First-principles data

Task: estimate the r2SCAN+rVV10 result for MgHgSe2 (space group Pmn21).
Answer: formation energy -0.83 eV/atom

Task: estimate the r2SCAN+rVV10 result for KPr3C2Te3 (space group No. 20).
Answer: shear modulus 21 GPa and Young's modulus 52 GPa

Task: estimate the DFT-HSE06 result for Ga2SiO5 (space group Pnma).
Answer: theoretical band gap 5.41 eV

Task: estimate the r2SCAN+rVV10 result for a neutral vacant Sb site (VSb) in Sb8O9 (space group No. 160) (Sb-rich regime).
Answer: formation energy 1.32 eV

Q: What does r2SCAN+rVV10 give for elemental tin (space group No. 63)?
A: The volume is 37.5 Å³/atom.
In the lab, Sn (I41/amd) shows a volume of 27.05 Å³/atom (diffraction).

Task: estimate the r2SCAN+rVV10 result for Na16Hg3Te8 (space group P4/mmm).
Answer: magnetic moment 0.00 μB/atom

Task: estimate the DFT-PBEsol result for iridium monoboride (space group No. 63).
Answer: density 15.15 g/cm³, energy above competing phases 22 meV/atom and states at Fermi level 0.11 per eV per atom

Task: estimate the DFT-r2SCAN result for CaHf4O9 (space group I-4).
Answer: density 9.01 g/cm³, energy above competing phases 62 meV/atom and cohesive energy 7.48 eV/atom

Q: What does DFT-r2SCAN give for the (0001) surface of NdB3N4 (space group No. 190) (alternative termination)?
A: The surface energy is 1.44 J/m2.

Q: What does SCAN give for PbGaF7 (space group Imma)?
A: The theoretical band gap is 3.73 eV.

Task: estimate the DFT-r2SCAN result for MgMnSi (space group P4/nmm).
Answer: volume 16.7 Å³/atom

Q: What does DFT-r2SCAN give for the (11-2) surface of Ti2B2O7 (space group No. 15)?
A: The ionization potential is 7.46 eV.

Q: What does DFT-r2SCAN give for Fe4GaB4 (space group No. 115) (elements: metals)?
A: The energy of the cheapest swap of two unlike atoms is 1.48 eV.

Task: estimate the r2SCAN+rVV10 result for CsPd2AlGe (space group P4/nmm).
Answer: volume 22.6 Å³/atom

Task: estimate the r2SCAN, from the Fermi surface result for eta2-CuAl.
Answer: mean plasma frequency 6.71 eV

Task: estimate the DFT-r2SCAN result for LaCo7Hg2 (space group No. 160).
Answer: density 10.32 g/cm³, energy above competing phases 324 meV/atom, cohesive energy 3.62 eV/atom and states at Fermi level 0.56 per eV per atom

Q: What does r2SCAN+rVV10 give for Li16Zn8Al16Se39 (space group No. 1)?
A: The magnetic moment is 0.00 μB/atom.

Task: estimate the r2SCAN+U+rVV10 result for TaVO5 (space group No. 14).
Answer: magnetic moment 0.00 μB/atom

Task: estimate the DFT-r2SCAN result for KMoO3F (space group No. 11).
Answer: electronic permittivity by r2SCAN 3.03

Q: What does r2SCAN+rVV10 give for TaS3 (space group P21/m)?
A: The barrier to sliding is 3.21 meV/Å² and the barrier to sliding, at the harder gap if there are two is 3.21 meV/Å².

Task: estimate the DFT-r2SCAN result for diarsenic trioxide (space group No. 33).
Answer: shear modulus 8 GPa and Young's modulus 20 GPa
As measured, As2O3 (amorphous) has a shear modulus of 4.5 GPa and a Young's modulus of 11.9 GPa.

Task: estimate the r2SCAN+rVV10 result for the (001) surface of CaSnTe2 (space group No. 129).
Answer: surface energy 0.35 J/m2

Q: What does r2SCAN+rVV10 give for MgScInS4 (space group P-4m2)?
A: The density is 3.39 g/cm³, the energy above competing phases is 9 meV/atom and the cohesive energy is 4.54 eV/atom.

Q: What does DFT-r2SCAN give for silver(I) phosphate (space group No. 218)?
A: The volume is 13.6 Å³/atom.
Measurements on it find a volume of 13.68 Å³/atom (diffraction).

Q: What does DFT-r2SCAN give for the (11-20) surface of CaNi4B (space group No. 191) (non-spin-polarized)?
A: The surface energy is 1.98 J/m2.

Task: estimate the DFT-r2SCAN result for Mg3Be4CdH16 (space group No. 81).
Answer: theoretical band gap 4.32 eV

Task: estimate the DFT-r2SCAN result for a neutral vacant O site (VO) in K2NaRuO5 (space group No. 144) (O-rich regime).
Answer: formation energy 0.58 eV

Q: What does DFT-HSE06 give for CsLaO2 (space group No. 194)?
A: The theoretical least direct gap is 4.33 eV.

Task: estimate the DFT-r2SCAN result for the (40-1) surface of Cu6AgAu5 (space group No. 12).
Answer: work function 4.88 eV

Task: estimate the r2SCAN+rVV10 result for CdIn4As4Te (space group No. 164).
Answer: density 5.62 g/cm³, cohesive energy 2.95 eV/atom and states at Fermi level 0.216 per eV per atom

Q: What does DFT-r2SCAN give for Cs2WSiN4 (space group F-43m)?
A: The volume is 17.8 Å³/atom.

Task: estimate the DFT-HSE06 result for (NH4)6Tl3Mg8RuF27 (space group P1).
Answer: magnetic moment 0.00 μB/atom